DFT results

orthorhombic BaSrAu2AsP (C2221, no. 20)
functional: PBEsol
remark: doubtful: it relaxed to a cell whose proportions differ from the given one's by over 8%
volume: 24.7 Å³/atom

Co3AuN (Pm-3m)
functional: r²SCAN
volume: 11.2 Å³/atom

hexagonal ZrTiPd6 (P63/mmc, no. 194)
functional: r²SCAN
volume: 15.4 Å³/atom

VTaNbC3 (I4mm)
functional: MACE-MPA-0 (machine-learned potential)
volume: 10.7 Å³/atom

cubic Fe (Fm-3m, no. 225)
functional: EAM (force field)
volume: 12.2 Å³/atom
experiment: Fe (Im-3m): volume = 11.64 Å³/atom (10 K, diffraction)

InGa4ScN6 (Pmm2)
functional: MACE-MPA-0 (machine-learned potential)
volume: 12.8 Å³/atom

orthorhombic BiSbV2O8 (Pnc2, no. 30)
functional: MACE-MPA-0 (machine-learned potential)
volume: 13.8 Å³/atom

LaZnPO (P4/nmm)
functional: r²SCAN
volume: 18.1 Å³/atom

rhombohedral Zr3O2 (R-3c, no. 167)
functional: r²SCAN
volume: 14.4 Å³/atom

In3GaAl2AsSb5 (P1)
functional: PBEsol
volume: 30.5 Å³/atom

tetragonal VMoNi12In2 (I4/mmm, no. 139)
functional: PET-OMat-S (machine-learned potential)
volume: 12.2 Å³/atom

orthorhombic BeZn2Te3 (Imm2, no. 44)
functional: r²SCAN
volume: 26.5 Å³/atom

orthorhombic Ga2BP2Sb (F222, no. 22)
functional: PBEsol
volume: 19.2 Å³/atom

orthorhombic PtSnTe (Pca21, no. 29)
functional: r²SCAN
volume: 23.4 Å³/atom

tetragonal CaYS2 (P4/mmm, no. 123)
functional: r²SCAN
volume: 21.8 Å³/atom

tetragonal Nb2Co2SiGe (P-4m2, no. 115)
functional: revTPSS
volume: 14.7 Å³/atom

TiPtIn (P-62m)
functional: PBEsol
volume: 17.3 Å³/atom

rhombohedral Zr3Nb3Au2 (R32, no. 155)
functional: MACE-MPA-0 (machine-learned potential)
volume: 19.1 Å³/atom

orthorhombic TiNb5Co16Al2 (Fmmm, no. 69)
functional: r²SCAN
volume: 12.0 Å³/atom

tetragonal Sc5Al3 (I4/mmm, no. 139)
functional: r²SCAN
volume: 20.6 Å³/atom

orthorhombic Hf5NbRu6 (Immm, no. 71)
functional: r²SCAN
volume: 16.6 Å³/atom

tetragonal CsRbFeH4 (I-4m2, no. 119)
functional: LDA
volume: 20.2 Å³/atom

SiO2 (P212121)
functional: PBEsol
volume: 14.9 Å³/atom
experiment: volume = 15.57 Å³/atom (diffraction)

orthorhombic Bi4SO3Te2 (C222, no. 21)
functional: PBEsol
volume: 21.5 Å³/atom

tetragonal Ca3LaY4C16 (I4mm, no. 107)
functional: PBEsol
volume: 14.4 Å³/atom

tetragonal Ti4Pt4AlInSb2 (I-4, no. 82)
functional: PBEsol
volume: 19.0 Å³/atom

trigonal LiBaInCl6 (P312, no. 149)
functional: HSE06
volume: 28.4 Å³/atom

tetragonal NiAgCu2 (I4/mmm, no. 139)
functional: PBEsol
volume: 12.4 Å³/atom

tetragonal Sc2Cu2In (P4/mbm, no. 127)
functional: PBEsol
volume: 17.4 Å³/atom

tetragonal Cs2PtF4Br2 (I4/mmm, no. 139)
functional: r²SCAN
volume: 24.2 Å³/atom

triclinic HgVO3 (P-1, no. 2)
functional: PET-OMat-S+D3(BJ) (machine-learned potential)
volume: 14.9 Å³/atom

tetragonal IrNi5Zn4 (P4/mmm, no. 123)
functional: MACE-MPA-0 (machine-learned potential)
volume: 12.2 Å³/atom